Calculated properties

Q: What does PBEsol, harmonic give for the La-Zn-Sn compound La3ZnSn2 (space group Cmcm, No. 63) (element: Zn)?
A: The PBEsol rms displacement of Zn along one axis at 298 K is 0.124 Å.

Task: estimate the r2SCAN+U result for Sr4V3O10 (space group I4/mmm).
Answer: formation energy -2.97 eV/atom

Task: estimate the Boltzmann equation in the hybrid HSE06 result for the potassium tin arsenide KSnAs (space group P63mc, No. 186) (temperature: 300).
Answer: average κ_L at 300 K (HSE06, BTE) 3.10 W/mK, LTC in the most thermally resistive direction at 300 K from the phonon Boltzmann equation at the HSE06 level 1.62 W/mK, max/min LTC anisotropy at 300 K (DFT-HSE06 + BTE) 2.37, HSE06-BTE average phonon linewidth normalized by frequency at 300 K 1.62 % and relative coherence contribution to the lattice thermal conductivity at 300 K (BTE, HSE06) 2.07 %

Task: estimate the HSE06+D3 result for β-GeS2 (space group P21/c).
Answer: formation energy -0.39 eV/atom
As measured, it has a formation enthalpy of -125 kJ/mol (at 298 K, by fluorine bomb calorimetry).

Q: What does DFT-r2SCAN give for the Sc-Co-In compound Sc2CoIn (space group Fm-3m, No. 225)?
A: The rigidity modulus is 47 GPa and the Young's modulus is 120 GPa.

Q: What does an optimally tuned hybrid give for calcium ferrite-type CaAl2O4 (space group Pnma, No. 62)?
A: The calculated band-gap energy is 8.21 eV.

Q: What does DFT-r2SCAN give for V4WCr (space group Cmmm)?
A: The crystallographic density D_x is 8.95 g/cm³, the formation energy ΔE_cp relative to the most competing phases is 35 meV per atom, the cohesive energy E_c is 5.02 eV/atom and the N(E_F) is 0.89 per eV per atom.

Task: estimate the DFT-r2SCAN result for alpha-Si3N4 (space group P31c).
Answer: phonon thermal conductivity κ_ph in the direction where it is highest, from the Boltzmann equation with r2SCAN at 300 K 183.27 W/mK

Task: estimate the DD-RSH-CAM result for karrooite (MgTi2O5).
Answer: calculated band-gap energy 5.93 eV
Experimentally, MgTi2O5 (Cmcm) has a band gap of 3.4 eV (pseudobrookite).

Task: estimate the DFT-r2SCAN result for the (011) surface of hafnium niobium carbide HfNb2C2 (space group Immm, No. 71).
Answer: specific surface energy 2.61 J/m2

Task: estimate the DFT-r2SCAN result for the chromium manganese boride CrMnB3 (space group Cmcm, No. 63).
Answer: V/N 8.0 Å3/atom

Q: What does the Boltzmann equation for a metal (r2SCAN, scaled by Ziman's formula, with PBEsol's spin-orbit correction) give for the Tl-Pb compound TlPb (space group P4/mmm, No. 123) (spin-orbit: if heavy)?
A: The phonon-limited resistivity at 77 K from the Ziman formula (r2SCAN, including any spin-orbit correction) is 10.01 μΩ cm.

Q: What does DFT-r2SCAN give for the (111) surface of BaGdCl5 (space group C2/c)?
A: The specific surface energy is 0.24 J/m2.

Q: What does DFT-HSE06 give for 9R-BaGeO3 (space group R-3m, No. 166)?
A: The V/N is 13.0 Å3/atom.

Task: estimate the DFT-r2SCAN result for the iron silicide Fe8Si (space group I4/mmm, No. 139).
Answer: formation energy -0.04 eV/atom

Task: estimate the DFT-PBEsol result for KCo4Sb12 (space group Im-3).
Answer: calculated band-gap energy 0.00 eV

Task: estimate the DFT-r2SCAN result for Ge2 O7 Y2 (space group P21/c, No. 14).
Answer: V/N 14.0 Å3/atom
As measured, Ge2 O7 Y2 (P41212) has a volume of 13.02 Å³/atom (diffraction).

Q: What does ensemble Monte Carlo (on r2SCAN's valleys corrected by HSE06) give for stannite Ag2ZnSiS4?
A: The electron velocity roll-off from the peak field E_p to 2E_p is 29 %, the peak electron drift velocity is 1.73 10⁷ cm/s, the field required for 90% of maximum electron velocity is 52 kV/cm, the electron mobility parallel to the electric field (Monte Carlo) is 420 cm2/V·s, the electric field at peak electron drift velocity is 69 kV/cm and the average carrier energy for electrons under a 100 kV/cm applied field is 0.520 eV.

Q: What does DFT-r2SCAN give for the thallium vanadium chloride TlV2Cl8 (space group C2/m, No. 12)?
A: The V/N is 31.1 Å3/atom.

Task: estimate the r2SCAN+U result for CuZn2(AsO4)2 (space group P-1).
Answer: V/N 12.0 Å3/atom
Experiment gives it a volume of 12.04 Å³/atom (diffraction).

Task: estimate the r2SCAN+rVV10 result for the (111) surface of SbB3O6 (space group C2).
Answer: specific surface energy 0.79 J/m2

Task: estimate the Boltzmann equation in r2SCAN+rVV10 result for Ge1 In1 Se3 (space group P-31m, No. 162).
Answer: relative coherence contribution to the lattice thermal conductivity at 300 K (BTE, r2SCAN) 3.68 % and mean phonon Γ/ω at 300 K (r2SCAN BTE) 1.90 %

Q: What does DFT-r2SCAN give for the calcium silver fluoride CaAgF4 (space group I4/mcm, No. 140)?
A: The magnetic moment per atom is 0.00 μ_B/atom.

Task: estimate the r2SCAN+U result for the iron oxide Fe32O35 (space group P1, No. 1).
Answer: formation energy -1.46 eV/atom